* NaSc(SeO3)2 (space group Pnma, #62): BLYP computed electronic band gap 3.9 eV; vs measured: optical gap 5.5 eV (298 K, UV-vis diffuse reflectance)
* L12 YPt3 (space group Pm-3m, #221): PBE+D3 V/N 17 Å^3/atom; vs measured: volume 16.93 Å³/atom (diffraction)
* NaIn(TeO3)2 (space group Pbca, #61): HSEsol computed electronic band gap 4.3 eV
* ZrW2O8 (space group P213): r2SCAN+D3 (remark: D3 may have made this false) compression modulus 100 GPa; vs measured: bulk modulus 75.5 GPa (alpha, cubic, single crystal, 300 K, pulse-echo ultrasound)
* CuAu-type NbIr: PBE cell length a 2.872 Å, length of lattice vector c 3.893 Å; vs measured: a = 2.85, c = 3.861 Å (diffraction)
* zircon-type LuPO4 (space group I41/amd): LDA elastic stiffness coefficient c33 408 GPa, elastic stiffness coefficient c44 87.0 GPa, elastic stiffness coefficient c66 24.2 GPa; vs measured: C33 382 GPa (Brillouin scattering), C44 84.6 GPa (Brillouin scattering), C66 21.7 GPa (Brillouin scattering)
* RbTi2(PO4)3 (space group R-3c): revPBE+D3 ΔEf -2.5 eV/atom
* HgF (space group I4/mmm, #139): r2SCAN-L cell length a 3.708 Å, length of lattice vector c 11.029 Å; vs measured: a = 3.66, c = 10.9 Å (calomel type (D3_1))